{"formula": "monoclinic BeZn3Se2STe", "sg": "Cm", "xc": "SCAN", "remark": "doubtful: it includes the strain energy of another functional's geometry", "E_f [eV per atom]": -0.73}
{"formula": "trigonal GaIn3As4", "sg": "P-3m1", "case": "under +4.5% shear between [1-100] and [0001]", "xc": "r²SCAN", "lowest zone-center optical phonon frequency (negative if imaginary) [cm-1]": 32.37}
{"formula": "tetragonal FeCo4Ge3", "sg": "P4/mmm", "xc": "HSE06", "calculated energy gap [eV]": 0.00}
{"formula": "CaPb3Se4", "sg": "Cmmm", "xc": "r²SCAN", "remark": "without LO-TO splitting", "ω_max(Γ) [cm-1]": 176}
{"formula": "GaAlN2", "sg": "R-3m", "xc": "MACE-MPA-0 (machine-learned potential)", "V/N [A^3/atom]": 9.0}
{"formula": "rhombohedral Lu2AsBi", "sg": "R-3m", "xc": "CHGNet 0.3.0 (machine-learned potential)", "V/N [A^3/atom]": 26.4}
{"formula": "tetragonal BaSrLa4Zn2O10", "sg": "I422", "xc": "SevenNet-l3i5 (machine-learned potential)", "VRH shear modulus G [GPa]": 51.11, "E_Hill [GPa]": 131.6, "frequency of the highest optical mode at Γ in the computed cell [cm-1]": 606.5, "enthalpy of mixing ΔH_mix from the I4/mcm end members BaLa2ZnO5 and SrLa2ZnO5 [meV atom⁻¹]": 0.201, "Poisson's ratio ν_H in the Hill approximation": 0.287, "longitudinal sound velocity v_l (polycrystalline) [km/s]": 5.171}
{"formula": "rhombohedral MgCdZn2Se4", "sg": "R3m", "xc": "r²SCAN", "electron band mass [m_e]": 0.14}
{"formula": "triclinic Li2CaMgBr4Cl2", "sg": "P1", "case": "[010] axis strained uniaxially by -1%", "xc": "PBEsol", "E_strained − E_unstrained [meV atom⁻¹]": 0.254, "longitudinal stress in uniaxial tension (+) or compression (−) [GPa]": -0.340}
{"formula": "Cs3RbSe2", "sg": "P-4m2", "xc": "PBEsol+D3(BJ)", "V/N [A^3/atom]": 43.6}
{"formula": "WMoPt2", "sg": "Pmm2", "xc": "PBEsol", "ρ(300 K) [micro-ohm cm]": 20.0}
{"formula": "tetragonal FrGaO2", "sg": "I-42d", "xc": "HSE06", "θ_D from elastic constants [K]": 260.4}
{"formula": "YPtAs", "sg": "P63mc", "xc": "PBEsol", "remark": "without LO-TO splitting", "ω_max(Γ) [cm-1]": 219}
{"formula": "monoclinic Cu2ZnSnSeSTe2", "sg": "Cm", "xc": "MACE-MPA-0 (machine-learned potential)", "remark": "without LO-TO splitting", "ω_max(Γ) [cm-1]": 268}
{"formula": "orthorhombic ZrGe2", "sg": "Fddd", "xc": "PET-OMAD-S (machine-learned potential)", "E_f [eV per atom]": -0.64}
{"formula": "tetragonal Bi2S3", "sg": "P-421c", "xc": "SevenNet-l3i5 (machine-learned potential)", "V/N [A^3/atom]": 31.1, "observed": "Bi2S3 (Pnma): volume = 25.11 Å³/atom (diffraction)"}
{"formula": "orthorhombic LaAgTe2", "sg": "P212121", "xc": "PBEsol", "V/N [A^3/atom]": 31.2}
{"formula": "triclinic CdAgGaSe2S", "sg": "P1", "case": "lattice parameters set to MgAgGaSe2S values", "xc": "HSE06", "calculated smallest valence-to-conduction band gap at the same k-point [eV]": 1.198}
{"formula": "tetragonal YScAg", "sg": "I4mm", "xc": "HSE06", "E_f [eV per atom]": -0.16}
{"formula": "FeSi-type PdGa", "xc": "LDA", "V/N [A^3/atom]": 14.1, "observed": "volume = 14.68 Å³/atom (295 K, diffraction)"}
{"formula": "rhombohedral Mn3MoS8", "sg": "R-3m", "xc": "r2SCAN+rVV10", "remark": "doubtful: the cell and its end members may not have kept one structure", "enthalpy of mixing ΔH_mix from the R-3m end members MnS2 and MoS2 [meV atom⁻¹]": 47.56}
{"formula": "monoclinic Rb2SiF2Cl4", "sg": "C2/m", "xc": "PBEsol", "remark": "without LO-TO splitting", "ω_max(Γ) [cm-1]": 812}
{"formula": "rhombohedral Sr2MgAg", "sg": "R3m", "xc": "PBEsol", "E_f [eV per atom]": -0.11}
{"formula": "cubic NbNiCuAl", "sg": "F-43m", "xc": "LDA", "E_f [eV per atom]": -0.30}